Simulation summary

* MgNi2O3 (Immm, #71): r²SCAN+U (remark: without scattering by spins) lattice thermal conductivity along the a axis at 300 K from the Boltzmann transport equation with r2SCAN+U 38.09 W/mK, b-axis lattice thermal conductivity κl at T = 300 K from Boltzmann transport theory at the r²SCAN+U level 35.08 W/mK, lattice thermal conductivity along the c axis at 300 K (BTE, r2SCAN+U) 32.53 W/mK, largest principal value of the r2SCAN+U BTE lattice thermal conductivity tensor at 300 K 38.09 W/mK, orientation-averaged κph at 300 K with all elements monoisotopic (Boltzmann transport, r2SCAN with a Hubbard U correction) 36.38 W/mK
* Ba2LaAuO4(O2) (Pmc2_1, #26): DFT-r2SCAN net magnetic moment μ 0.00 Bohr magnetons per atom
* ZnBe2Te3 (I-4m2, #119): DFT-r2SCAN ε_elec from r2SCAN 7.19
* MgZnAs2 (P2_1/c, #14): r²SCAN+rVV10 crystallographic density Dx 4.85 g/cm3, cohesion energy 2.78 eV/atom
* PbCu9Cd3Sb3S13 (R3, #146): DFT-HSE06 theoretical smallest direct band-gap energy Eg,dir 2.18 eV, crystallographic density Dx 5.15 g/cm3, decomposition energy ΔEd (compound minus competing phases) 13 meV/atom
* TiAs2Se2 (R-3m, #166): rev-vdW-DF2 net magnetic moment μ 0.00 Bohr magnetons per atom
* TlCuO (I4_1/acd, #142), temperature: 300: Boltzmann equation in the hybrid HSE06 (remark: relaxed again to a c axis 10% longer than its try's) average fractional linewidth Γ/ω at T = 300 K from the HSE06 phonon BTE 11.62 %
* NaCuO2 (Cmcm, #63): r²SCAN+U atomic volume 11.5 Å³/atom [measured: NaCuO2 (C2/m): volume 11.44 Å³/atom (diffraction)]
* Zn3Zr2TiN6 (P31m, #157): DFT-r2SCAN net magnetic moment μ 0.00 Bohr magnetons per atom
* rutile TiO2 (P4_2/mnm, #136): HSE06, of the electrons alone, at long wavelengths birefringence 0.216, optical index n 2.452 [measured: size of the birefringence 0.287 (rutile, at 589 nm), refractive index 2.9 (rutile, larger of the two principal indices)]
* AlZr4N3 (P63/mmc), (10-12) surface: DFT-PBEsol surface energy γ 2.07 J/m^2
* LiAlAs2 (P-42_1m, #113): r²SCANh theoretical bandgap 1.84 eV